Simulation summary

BiTe (Fm-3m) by GGA-PBEsol => V/N 33 Å³/atom [measured: volume = 33.85 Å³/atom (diffraction)]
dolomite-type BaB2TiO6 (R-3) by GGA-PBEsol => softest optical mode frequency at q = 0 (negative if unstable) 82.95 1/cm, relative permittivity εr (electronic contribution, averaged over directions) 4.190, mean long-wavelength refractive index 2.047, signed birefringence (nε − nω) -0.263
HfSrO3 (Imma), +3% biaxial strain parallel to (001) by GGA-PBEsol => calculated smallest direct gap 3.990 eV [measured: HfSrO3 (Pnma): band gap = 6.1 eV (film, spectroscopic ellipsometry)]
LaLuAl2O6 (P4/mmm) by GGA-PBE => V/N 10 Å³/atom